Computed values

Calculations on Ga1 Ge3 H12 N1 [R3m, No. 160] with r2SCAN+D3(BJ) yield a volume of 12.4 Å³ per atom.
Calculations on Pb3GeSn2 [P3m1] with PET-OMat-S (machine-learned potential) yield a volume of 37.9 Å³ per atom.
Calculations on Li1 P1 Sr1 [P-6m2, No. 187] ((11-20) biaxial strain, ε = -1.2%) with PBEsol yield a volume of 21.4 Å³ per atom.
With r2SCAN, we obtain for Al3 Mo1 Y4 [I4/mmm, No. 139] a volume of 23.2 Å³ per atom.
Calculations on CoMoF6 [R-3] with PET-OMat-S (machine-learned potential) (remark: not the ground state) yield a volume of 14.5 Å³ per atom.
Calculations on Al3 As2 Ga3 Sb4 [P3m1, No. 156] with PET-MAD-S 1.6 (machine-learned potential) yield a volume of 27.2 Å³ per atom.
Calculations on Cu1 Ni1 Pb2 [P-3m1, No. 164] with PBEsol yield a volume of 19.2 Å³ per atom.
Calculations on NaIrF6 [R-3] with CHGNet 0.3.0 (machine-learned potential) yield a volume of 15.8 Å³ per atom.
With r2SCAN, we obtain for Cd2 Mg1 S1 Se2 [P3m1, No. 156] a volume of 26.8 Å³ per atom.
Calculations on La2Zn4AlGa3 [C222] with HSE06 yield a volume of 19.9 Å³ per atom.
Calculations on Au2 In1 Pd1 Sn2 [R3m, No. 160] with HSEsol yield a volume of 21.8 Å³ per atom.
Calculations on stannite copper zinc germanium selenide with PET-MAD-S 1.6 (machine-learned potential) yield a volume of 21.8 Å³ per atom. When it is measured, the volume is 21.73 Å³/atom (diffraction).
Calculations on P1 V3 [Pm-3n, No. 223] with TM yield a volume of 12.2 Å³ per atom.
Calculations on HgZn3TeS3 [Cm] with r2SCAN yield a volume of 23.2 Å³ per atom.
Calculations on Ag2 Cu1 Mo2 [I4mm, No. 107] (at p = 4 GPa) with PET-OMat-S (machine-learned potential) yield a volume of 15.1 Å³ per atom.
Calculations on Ag2 Al4 Cu1 [P4/mmm, No. 123] with r2SCAN yield a volume of 16.2 Å³ per atom.
With HSE12s+SOC, we obtain for Ca1 La1 Rh2 [Fm-3m, No. 225] a volume of 21.3 Å³ per atom.
Calculations on ω-niobium [P6/mmm, No. 191] with PBEsol yield a volume of 17.9 Å³ per atom. When Nb (Im-3m) is measured, the volume is 18.07 Å³/atom (diffraction).
With HSE06, we obtain for NaKAuAs [Ama2] a volume of 26.9 Å³ per atom.
Calculations on lead(II) oxide [P2_13, No. 198] with WC yield a volume of 18.9 Å³ per atom. In the lab, PbO (P4/nmm) shows a volume of 19.63 Å³/atom (78 K, diffraction).
With r2SCAN, we obtain for Cr1 Li3 Mo2 O6 [C2/m, No. 12] (remark: not the ground state; doubtful) a volume of 9.1 Å³ per atom.
With r2SCAN, we obtain for Ge2SnSi5 [Cm] a volume of 23.7 Å³ per atom.
Calculations on Cs1 F3 O3 Rb2 W1 [R3, No. 146] with LDA yield a volume of 18.3 Å³ per atom.
With r2SCAN, we obtain for bismuth vanadate [C2, No. 5] a volume of 15.4 Å³ per atom. In experiments on BiVO4 (Pbcn), the volume is 13.46 Å³/atom (diffraction).
With r2SCAN, we obtain for Mo1 Nb2 Ta4 [Cmmm, No. 65] a volume of 18.1 Å³ per atom.
Calculations on bismuth scandate [R3c, No. 161] with PET-MAD-S 1.6 (machine-learned potential) yield a volume of 13.7 Å³ per atom. In experiments on BiScO3 (C2), the volume is 13.73 Å³/atom (diffraction).
With PET-OMAD-S (machine-learned potential), we obtain for As3 B2 Ga2 Sb1 [Cm, No. 8] a volume of 18.8 Å³ per atom.
Calculations on C1 N2 Nb2 V1 [I4/mmm, No. 139] with r2SCAN+D3(BJ)+SOC yield a volume of 10.3 Å³ per atom.
With AFQMC, we obtain for H1 N1 Zr1 [F-43m, No. 216] a volume of 10.3 Å³ per atom.
With PBEsol, we obtain for AgAuInBS4 [I-4] a volume of 19.5 Å³ per atom.
Calculations on vanadium phosphide [I4_1md, No. 109] with HSE06 yield a volume of 12.8 Å³ per atom. In experiments on VP (P63/mmc), the volume is 13.62 Å³/atom (diffraction).
Calculations on Ag1 Al1 Cu1 [P-3m1, No. 164] with PBEsol yield a volume of 14.2 Å³ per atom.